Calculated properties

Fe2S6Te (P42/mnm), 20 GPa; AM05; near-Fermi-level density of states (DOS, window half-width ≈ 0.4 eV) 0.649 states/eV per atom; degree of spin polarisation around EF -10.73 %; maximum local spin moment 0.911 μB
Fe4GaNi2Pb (P-4m2); GGA-PBEsol; volume per atom 12.5 Å^3/atom
CaP4TiY2 (P2/m); r2SCAN meta-GGA; near-Fermi-level density of states (DOS, window half-width ≈ 0.2 eV) 0.148 states/eV per atom
CoHfNbSi2 (C2/m), biaxially strained by +3% in the (010) plane; HSE06 hybrid DFT; theoretical VBM–CBM gap 0.00 eV
AgGaS2 (P3m1), +3% uniaxial strain along [11-20], other dimensions held; HISS (remark: doubtful: the cells may differ in a second way, such as a distortion that only some of them made, so their differences needn't come from the stated change); me* 0.43 mₑ
Sc2AsSe (Pmmn); HSE06 hybrid DFT; near-Fermi-level density of states (DOS, window half-width ≈ 0.2 eV) 0.280 states/eV per atom; modulus of rigidity (Hill average) 59.59 GPa; VRH Young's modulus 146.2 GPa; Poisson's ratio (Hill) 0.226; isotropic aggregate VP 5.816 km s⁻¹; vt (polycrystal) 3.459 km s⁻¹
BiC2GaSc4 (P-6m2); PET-OMat-S (machine-learned potential); frequency of the lowest Γ-point optical mode (negative values denote imaginary frequencies) 55.12 cm-1
AgAuCu6In4 (P3m1); GGA-PBEsol; volume per atom 15.6 Å^3/atom
CoPtNi5 (R3m); r2SCAN meta-GGA; near-Fermi-level density of states (DOS, window half-width ≈ 0.2 eV) 0.972 states/eV per atom; degree of spin polarisation around EF -71.30 %; maximum local spin moment 2.022 μB
SnH4 (C2/c); HSE06+D3(BJ); theoretical VBM–CBM gap 5.94 eV
ordered Cd0.2Hg0.8Se (I-4), biaxially strained by -3% in the (001) plane; GGA-PBEsol; volume per atom 28.3 Å^3/atom
CrLi2O4Rb (I-42m), antiferromagnetic order between adjacent (101) planes; PBEsol+SOC; maximum local spin moment 0.881 μB; maximum magnitude of the site-projected orbital moment 0.018 μB; energy difference ΔE relative to the ferromagnetically initialised solution 2.05 meV per Cr atom
Al2CoNi (P4/mmm); SCAN; near-Fermi-level density of states (DOS, window half-width ≈ 0.2 eV) 0.491 states/eV per atom; mean Fermi velocity ⟨vF⟩ 4.203 10⁵ m/s
La2Pt (Pnma); r2SCAN meta-GGA; formation energy per atom -0.92 eV/atom
Sb4Se7Si (P-3m1); rev-vdW-DF2; formation energy per atom -0.22 eV/atom
InAl4PAs4 (R3m); r2SCAN meta-GGA; formation energy per atom -0.58 eV/atom
BaHf2O6Sn (Pmm2); HSE06@PBE; theoretical VBM–CBM gap 4.21 eV
Si4TiWZr2 (Pm); rev-vdW-DF2; near-Fermi-level density of states (DOS, window half-width ≈ 0.2 eV) 0.528 states/eV per atom
Fe2MnNi2Pt (P4mm), +2% biaxial strain in (001), no Poisson relaxation; GGA-PBEsol (remark: doubtful); near-Fermi-level density of states (DOS, window half-width ≈ 0.4 eV) 0.931 states/eV per atom; maximum local spin moment 3.389 μB; strain energy 11.22 meV/atom; average in-plane normal stress (+ tensile, − compressive) 7.437 GPa
CS2 (Pbcn), 1.5 GPa; HSE06+D3; volume per atom 24.1 Å^3/atom
MnSe5Ta (P21/m); rVV10 (remark: not the ground state); shortest Se nearest-neighbour distance 2.491 Å; longest Se–neighbour distance in the first coordination sphere 2.814 Å
Mo8V (I4/mmm); GGA-PBEsol; near-Fermi-level density of states (DOS, window half-width ≈ 0.2 eV) 0.554 states/eV per atom; modulus of rigidity (Hill average) 124.1 GPa; VRH Young's modulus 323.2 GPa; elastic constant C11 491.1 GPa; elastic constant C12 168.5 GPa; elastic constant C13 160.9 GPa
RbHg4Bi3 (P4/mmm); GGA-PBEsol; volume per atom 32.0 Å^3/atom
O4Pb2V (I4/mmm); GGA-PBEsol; volumetric mass density 9.436 g/cm3; mean nearest-neighbor separation 2.109 Å; lattice constant a 3.788 Å; unit-cell edge length c 12.98 Å; ⟨dNN⟩ (Pb site, 9-fold coordination) 2.682 Å
BrC3FTe3 (P21/c), 4 GPa; HSE06+D3; theoretical VBM–CBM gap 0.90 eV
ordered Zr0.5Ti0.5Se1.5Te0.5 (Cm), biaxially strained by -2% in the (100) plane; rev-vdW-DF2; near-Fermi-level density of states (DOS, window half-width ≈ 0.2 eV) 0.282 states/eV per atom; strain energy 7.343 meV/atom; average in-plane normal stress (+ tensile, − compressive) -2.327 GPa
CaSb (P63/mmc), +4.5% biaxial strain in (0001), no Poisson relaxation; HSE06 hybrid DFT; average in-plane normal stress (+ tensile, − compressive) 3.612 GPa
β-W, uniaxial strain ε = -1.5% along [110]; GGA-PBEsol; volume per atom 15.9 Å^3/atom [observed: unstrained W (Pm-3n): volume = 16.42 Å³/atom (diffraction)]
hcp Cd; optB88-vdW (remark: doubtful: it relaxed to a cell whose proportions differ from the given one's by over 8%); frequency of the lowest Γ-point optical mode (negative values denote imaginary frequencies) 45.88 cm-1
NaMoF6 (Fm-3m); BLYP (remark: doubtful: it includes the strain energy of another functional's geometry); formation energy per atom -2.90 eV/atom
AlCdCuTe3 (Cm); r2SCAN meta-GGA; elastic Debye temperature θD 212.2 K
PtSe2Te4Ti2 (P-6m2), at the lattice parameters of PtMo2Se2Te4; r²SCAN+rVV10; near-Fermi-level density of states (DOS, window half-width ≈ 0.2 eV) 0.614 states/eV per atom